Computed values

| Formula | Symmetry | System | lab value | Method | Remark | E_vac − E_VBM [eV] |
|---|---|---|---|---|---|---|
| Al2CO | P-6m2 | (11-20) surface, 5.2 Å film | - | HSEsol | - | 5.42 |
| BaZnAsF | P4/nmm | (100) surface plane, 4.2-Å-thick slab | - | DFT (LDA) | - | 4.13 |
| BaTe | - | (110) film, about 10 Å thick, with Cd for the outermost Ba | - | DFT-PBEsol | - | 5.71 |
| ScSb3Se2Te4 | - | ultrathin sheet | - | DFT-HSE06 | doubtful | 5.16 |
| HfGeO4 | Cmmm | (100) surface plane, 6.5-Å-thick slab | - | DFT-PBEsol | - | 8.02 |
| AgCuIn2S4 | I-4 | (100) surface, 8.4 Å film | - | DFT-r2SCAN | - | 5.18 |
| BiSbTe3 | R3m | sheet, 2 layers | - | DFT (LDA) | - | 5.09 |
| ScAgP2S6 | P-31c | ultrathin sheet, layer number N = 1 | - | PBE+D3(BJ) | - | 6.08 |
| AlInO3 | P63/mmc | (10-10) surface plane, 11.3-Å-thick slab | - | DFT-r2SCAN | - | 5.74 |
| SnBiSbTe4 | - | ultrathin sheet | - | DFT-PBEsol | - | 5.11 |
| SiGe | Imm2 | (010) surface plane, 19.4 Å thick hydrogen-passivated film | - | DFT-HSE06 | - | 4.65 |
| GaAl2As3 | Imm2 | (010) surface plane, 18.1-Å-thick slab | - | DFT-PBE | - | 5.15 |
| diamond (C) | - | (111) surface plane, 6.2 Å thick hydrogen-passivated film | - | HSE06@PBE | - | 4.43 |
| GeSiO4 | Cmmm | (010) surface plane, 9.2-Å-thick slab | - | PBE+D3(BJ) | - | 7.50 |
| α-MgH2 | P42/mnm | (001) surface, 4.5 Å film | - | DFT-r2SCAN | - | 5.25 |
| GeO2 | Pa-3 | (001) surface, 9.5 Å film | - | DFT-r2SCAN | - | 7.97 |
| ferroelectric LiTaO3 | R3c | (11-20) surface plane, 7.7-Å-thick slab | - | DFT-PBEsol | - | 7.03 |
| half-Heusler ZrCoBi | - | (110) surface plane, 4.4-Å-thick slab | - | DFT-r2SCAN | - | 3.96 |
| HfZrO4 | Pc | (010) surface plane, 10.1-Å-thick slab | - | DFT-PBEsol | - | 7.09 |
| AuH4CoO4 | P-1 | ultrathin sheet, layer number N = 1 | - | r2SCAN+rVV10 | - | 3.29 |
| Al2CTe | R3m | (11-20) surface plane, 5.4-Å-thick slab | - | WC | - | 4.20 |
| β-BaZn2P2 | - | (100) surface plane, 4.0-Å-thick slab | BaZn2P2 (I4/mmm): ionisation energy = 4.9 eV (powder, photoelectron yield spectroscopy) | DFT-r2SCAN | - | 3.58 |
| Hf2ZrS2Se4 | Cm | ultrathin sheet, layer number N = 1 | - | TPSS | - | 5.86 |
| HfSnO4 | P21/m | (010) surface, 6.9 Å film | - | PBE0@PBE | - | 8.56 |